Computed values

According to PET-OMat-S (machine-learned potential), PbSi5N8 in #166 (biaxial ε∥ = +1.5%, (0001) plane) has a cell volume per atom of 10 A^3/atom. At the AM05 level, Cd2PH in #187 (under 6 GPa pressure) shows a cell volume per atom of 19 A^3/atom. At the r2SCAN level, Sn3Ge3Si6N16 in #1 (biaxial ε∥ = -2.25%, (010) plane) shows a cell volume per atom of 12 A^3/atom. According to PET-OMAD-S (machine-learned potential), Ag3Sb in #25 (biaxial ε∥ = +1%, (001) plane) has a cell volume per atom of 19 A^3/atom. As measured, unstrained Ag3Sb (Pmm2) has a volume of 18.69 Å³/atom (diffraction). According to GFN1-xTB (tight binding), NbMoSSe3 in #156 (remark: doubtful: it relaxed to a cell whose proportions differ from the given one's by over 8%) has a cell volume per atom of 18 A^3/atom. At the LDA level, RuCoNi2Si8 in #10 shows a cell volume per atom of 13 A^3/atom. According to PBEsol, HfZr2SnO8 in #38 has a cell volume per atom of 11 A^3/atom. According to vdW-DF-cx, BiInO2S in #107 has a cell volume per atom of 17 A^3/atom. According to PBEsol, ordered K1.5Li0.5O in #224 (under 4 GPa pressure) has a cell volume per atom of 17 A^3/atom. At the PBEsol level, Ni3Ag3Sn2 in Pmm2 shows a cell volume per atom of 15 A^3/atom. According to PET-OMAD-S (machine-learned potential), CoNiSi4 in #166 (uniaxial [0001] strain of +0.75%) has a cell volume per atom of 13 A^3/atom. According to PET-OMat-S (machine-learned potential), AgAlB4C4 in #10 has a cell volume per atom of 10 A^3/atom.